C10H8Br2CdN2 (C2/c): theory against experiment

Volume
- calculated, r2SCAN+rVV10: 12.06 Å³/atom
- experiment: 12.56 Å³/atom (294 K, diffraction)